First-principles data

Crystal; Symmetry; Case; Functional; Remark; Theoretical E_g [eV]; expt.
Ta3Cr; -; (110) thin film, thickness ≈ 9 Å, W substituted for the outermost Cr; HSE; -; 0.00; -
V2TiMoO8; Immm, orthorhombic; -; HSE; doubtful; 0.58; -
Cs4OBr2; I4/mmm, tetragonal; -; PBE0-1/3; -; 3.09; -
(10-11)-oriented Sc6TeO12 surface; R-3, rhombohedral; 11.8-Å-thick slab; N12-SX; -; 4.79; -
(100)-oriented La2ScTe2S2 surface; I4/mmm, tetragonal; 4.8-Å-thick slab; r²SCAN; -; 0.00; -
(100)-oriented SrAl2TiO6 surface; C2/c, monoclinic; 7.8-Å-thick slab; HSE; -; 6.14; -
In4GaN5; Imm2; (100) surface, 3.4 Å film; r²SCAN; -; 1.42; Ga0.2In0.8N (alloy, P63mc): band gap 0.98 eV (film, 10 K, photoluminescence)
(10-10)-oriented AuNiBi2 surface; P-3m1, trigonal; 11.3-Å-thick slab; vdW-DF3-opt1; -; 0.00; -